| Crystal | Symmetry | System | Method | Remark | Result | measured |
|---|---|---|---|---|---|---|
| cesium potassium thallium chloride (CsK$_2$TlCl$_4$) | #10 | +0.5% biaxial strain in the (010) plane | PET-OMat-S (machine-learned potential) | - | strain energy 0.136 meV/atom; avg. in-plane stress (+ = tension) 0.126 GPa | - |
| Sr2Co4CuSb3 | P-4m2 | - | r2SCAN | - | ΔH$_f$ -0.21 eV/atom | - |
| calcium scandium bismuth oxide (Ca$_2$ScBiO$_6$) | #225 | - | DD-r2SCANH | - | theoretical E$_{gap}$ 5.01 eV | - |
| double perovskite Ba$_2$InNbO$_6$ | - | - | optB88-vdW | - | theoretical E$_{gap}$ 3.62 eV | - |
| zirconium sulfide (ZrS$_3$) | #63 | at 3 GPa | HSE06+D3 | - | theoretical E$_{gap}$ 1.69 eV | ZrS3 (monoclinic, P21/m) at ambient pressure: optical gap = 2.17 eV (single crystal, optical transmission) |
| CuGeO$_3$ | #14 | -1.5% biaxial strain in the (001) plane | r2SCAN | - | volume 10.1 Å3/atom | unstrained CuGeO3 (Pmma): volume = 11.95 Å³/atom (diffraction) |
| NbWPtCu intermetallic | #25 | at 16 GPa | HSE06 | - | theoretical E$_{gap}$ 0.00 eV | - |
| VSnS$_2$Se$_2$ | #6 | +1.5% biaxial strain in the (100) plane | r2SCAN+rVV10 | - | net magnetization 0.14 μ_B/atom | - |
| tungsten nitride (WN) | #62 | - | LDA | doubtful: it includes the strain energy of another functional's geometry | ΔH$_f$ -0.62 eV/atom | WN (phase not stated): formation enthalpy = -24 kJ/mol, or -0.124 eV/atom |
| Ta$_4$Mo$_3$Ir intermetallic | #47 | +0.8% biaxial strain in the (001) plane | r2SCAN | - | volume 16.6 Å3/atom | - |
| Chevrel-phase Mo$_3$S$_4$ | - | - | SOGGA | - | ΔH$_f$ -0.77 eV/atom | - |
| UAu$_2$B$_2$C | #139 | - | PBEsol | - | ΔH$_f$ 0.05 eV/atom | - |
| Sc$_2$Sb$_4$O$_8$BrCl | #139 | - | PBEsol | - | lowest optical phonon frequency at Γ (imaginary shown as negative) 74.90 1/cm; ε$_∞$ (isotropic average) 6.966; long-wavelength index of refraction (isotropic average) 2.639 | - |
| Ag$_3$AuSb$_4$Te$_4$ | #2 | P-1 order with 33% unlike pairs | PET-OMat-S (machine-learned potential) | - | ΔE relative to the Cm configuration 0.676 meV/atom | - |
| TiCo$_5$ intermetallic | #216 | - | r2SCAN | doubtful | volume 11.8 Å3/atom | - |
| scandium iron zinc germanide (Sc$_2$FeZn$_4$Ge$_2$) | #139 | - | GAM | - | ΔH$_f$ -0.05 eV/atom | - |
| U2RuGa8 | P4/mmm | +0.8% uniaxial strain along [001] | LDA | not the ground state; doubtful | volume 17.3 Å3/atom | unstrained U2RuGa8 (P4/mmm): volume = 18.53 Å³/atom (diffraction) |
| wolframite-type InVO$_4$ | - | +2% biaxial strain in the (100) plane | HSE06 | - | theoretical minimum direct band gap 2.890 eV | - |
| antifluorite Mg$_2$C | - | - | r2SCAN | - | VRH shear modulus G 90.62 GPa; Young's modulus (Voigt–Reuss–Hill average) 208.9 GPa; c$_{11}$ 304.4 GPa; c$_{12}$ -1.92 GPa; c$_{44}$ 62.87 GPa | - |
| La3RhTe2 | I4/mmm | on the lattice of La3RhSe2 | HSEsol+SOC | - | electronic DOS in a window of about ±0.2 eV centered on the Fermi energy 0.562 states/eV per atom | - |
| nickel aluminum phosphide (Ni$_8$Al$_2$P) | #71 | - | r2SCAN | - | distance from P to its farthest first-shell neighbor 2.372 Å | - |
| Pb3ZrTiRuO9 | Amm2 | - | TASK | - | net magnetization 0.13 μ_B/atom | - |
| C$_8$H$_6$N$_2$O$_2$Te$_4$ | #2 | +1.5% biaxial strain in the (010) plane | r2SCAN+D3(BJ) | - | theoretical E$_{gap}$ 0.00 eV | - |
| FeIr$_3$Ga$_2$ intermetallic | #123 | -1% biaxial strain in the (110) plane | r2SCAN | - | electronic DOS in a window of about ±0.2 eV centered on the Fermi energy 0.272 states/eV per atom; spin polarization near the Fermi level -38.27 %; maximum atom-resolved spin moment 3.333 Bohr magnetons | - |
| Cu2MnSiS3Se | Cm | on the lattice of Cu2CdSiS3Se | PBEsol | - | theoretical E$_{gap}$ 0.45 eV | - |
| TiIr intermetallic | #123 | - | LDA | - | volume 14.3 Å3/atom | volume = 14.74 Å³/atom (diffraction) |
| Hf | #166 | - | LAK | - | electronic DOS in a window of about ±0.2 eV centered on the Fermi energy 0.830 states/eV per atom; average Fermi velocity 4.144 10⁵ m/s | - |
| Ti2RuNi2Si5 | P4/mmm | - | r2SCAN | - | electronic DOS in a window of about ±0.4 eV centered on the Fermi energy 0.454 states/eV per atom | - |
| strontium cobalt arsenide (SrCo$_6$As$_2$) | #123 | - | PET-OMat-S (machine-learned potential) | - | volume 15.0 Å3/atom | - |
| scandium yttrium nitride (Sc$_3$YN$_2$) | #194 | - | r2SCAN+rVV10 | - | electronic DOS in a window of about ±0.4 eV centered on the Fermi energy 0.723 states/eV per atom | - |
| MgSiCl6 | R-3 | - | r2SCAN-L | - | volume 20.6 Å3/atom | - |
| calcium copper oxide (Ca$_2$CuO$_3$) | #71 | - | r2SCAN | - | electronic DOS in a window of about ±0.2 eV centered on the Fermi energy 0.115 states/eV per atom | - |